First-principles data

We ran PBE on wurtzite AlP [P63mc] and found that its cell volume per atom is 20.9 Å^3/atom.
When the (100) surface of InGaTe5 [I-4] (4.0 Å film) is calculated with PBEsol, the average nearest-neighbor distance is 2.709 Å, the film thickness measured between the outermost atomic centers is 2.672 Å and the shortest nearest-neighbor distance is 2.617 Å.
When v(O)^0 (2-fold site) in grattarolaite (Fe3PO7) [R3m] (33-atom cell, from the pure elements) is calculated with PBEsol (remark: not the ground state; doubtful), the formation energy E_f is 4.02 eV.
When Co2ThAs2 [P4/nmm] is calculated with PBEsol, the unit-cell parameter a is 4.134 Å, the unit cell dimension c is 9.240 Å, the ρ_calc is 10.51 g/cm^3, the average nearest-neighbor distance is 2.493 Å and the shortest nearest-neighbor distance is 2.323 Å.
When CuZrSiAs [P4/nmm] is calculated with PET-MAD-S 1.6 (machine-learned potential), the cell volume per atom is 16.2 Å^3/atom.
When a neutral O vacancy (site 1 of 3) in ZrSn3O8 [Immm] (24-atom cell) is calculated with HSE06@PBE, the calculated widest gap in the density of states around EF is 1.235 eV and the calculated HOMO-LUMO gap is 1.235 eV.
We ran LDA on the (110) facet of NiCoFe2 [Pmmm] (5.9 Å film) and found that its calculated energy band gap is 0.00 eV.
We ran PBE on the (10-10) facet of wurtzite CuCl (6.4 Å film) and found that its calculated energy band gap is 1.37 eV. Measurements on bulk CuCl (γ, cubic) find a band gap of 3.4 eV (direct, at low temperature).
We ran vdW-DF2 on covellite CuS [P63/mmc] and found that its average DOS within approximately ±0.4 eV of the Fermi level is 0.303 states/eV per atom.
When InSe [R3m] is calculated with PET-MAD-S 1.6+D3(BJ) (machine-learned potential), the cell volume per atom is 29.2 Å^3/atom.
When a 2D form of Sn2ZrS6 [C2/m] (1 layer) is calculated with LDA, the conduction-band effective mass is 0.56 m₀.
We ran r2SCAN on the (001) facet of Au [Im-3m] (14.9 Å film) and found that its electron work function is 4.87 eV. Measurements on Au (fcc, Fm-3m) find a work function of 5.47 eV (single crystal, (001) face).
When the (11-20) surface of wurtzite AlN [P63mc] (6.3 Å film) is calculated with HSE06@PBE, the E_vac − E_CBM is 2.74 eV. Experiment gives AlN (P63mc) an electron affinity of 1.9 eV.
We ran PBEsol on MoTiCS [P-6m2] and found that its average DOS within approximately ±0.4 eV of the Fermi level is 0.494 states/eV per atom.
When Co2FeB [Pnma] is calculated with PBEsol, the unit-cell parameter a is 5.194 Å, the b is 6.488 Å and the unit cell dimension c is 4.348 Å.
When Cu(Zn) (site 2 of 5) in Zn5HgSeTe5 [P3m1] (1 in 15) is calculated with r2SCAN (remark: doubtful: it includes the strain energy of another functional's geometry), the substitutional energy is 1.29 eV.
When SnP [P-3m1] is calculated with PBE, the ΔEf is -0.01 eV atom⁻¹.
When a neutral Se-on-Te antisite in a sheet of WSeTe (under +1.2% of biaxial strain in its plane, 36-atom cell) is calculated with HSE06@PBE, the calculated widest gap in the density of states around EF is 1.853 eV and the calculated HOMO-LUMO gap is 1.853 eV.
We ran PBE on the (100) facet of ordered Si0.5Ge0.5 [Pmma] (5.9 Å film, hydrogen-capped) and found that its surface energy γ relative to the bulk crystal and gas-phase H2 is 0.230 J m-2.
When MgCu3 [R-3m] is calculated with revPBE (remark: doubtful: it includes the strain energy of another functional's geometry), the ΔEf is 0.13 eV atom⁻¹.
We ran PBE on the (111) surface of antifluorite Rb2Se [Fm-3m] (4.6 Å film) and found that its ionization energy is 2.96 eV.
We ran r2SCAN on v(Ir)^0 in IrRe3 [I4/mmm] (32-atom cell) and found that its average DOS within approximately ±0.4 eV of the Fermi level is 0.735 states/eV per atom.
We ran r2SCAN on v(P)^0 in Al3PAs2 [P3m1] (24-atom cell) (remark: doubtful: the moment doesn't fit the electron count, so bands are partly filled on this k-mesh) and found that its M_tot per cell is 0.778 μ_B and its maximum atom-resolved spin moment is 0.053 μ_B.
We ran PBE on CsCl-type AlRu and found that its Poisson's ratio (Voigt–Reuss–Hill average) is 0.278, its vL (polycrystal) is 6.637 km/s, its vt (polycrystal) is 3.679 km/s and its elastic Debye temperature θD is 511.8 K. In the lab, it shows a Poisson's ratio of 0.28 (polycrystal, experimental column of Table 8).
When GaScMgO4 [R3m] is calculated with r2SCAN, the calculated smallest direct gap is 3.920 eV.
We ran r2SCAN on Zr(Ti)^0 in Ti2ZrBa3O9 [Amm2] (30-atom cell) and found that its largest displacement of a host atom is 0.140 Å.
We ran r2SCAN on MoOSe [P213] and found that its average DOS within approximately ±0.4 eV of the Fermi level is 0.877 states/eV per atom.
When v(Sn)^0 in a sheet of Sn2GeSe6 (27-atom cell) is calculated with PBEsol, the out-of-plane distance between the outermost atoms is 4.005 Å, the mean outward relaxation of the nearest neighbours around the defect is 0.232 Å and the largest displacement of a host atom is 1.126 Å.
When the (100) facet of TiSi [Cmmm] (3.6 Å film) is calculated with PBEsol, the average nearest-neighbor distance is 2.676 Å, the film thickness measured between the outermost atomic centers is 2.016 Å and the shortest nearest-neighbor distance is 2.676 Å.
When a 2D form of Bi3SbSeTe5 is calculated with WC (remark: doubtful), the ionization energy is 5.47 eV.
We ran PBE+D3(BJ) on a 2D form of As2S3 [P21/c] (2 layers) and found that its E_vac − E_CBM is 3.99 eV.
We ran PBEsol on the (100) surface of GaNbO4 [I-4m2] (7.6 Å film) and found that its surface energy σ is 0.62 J m-2.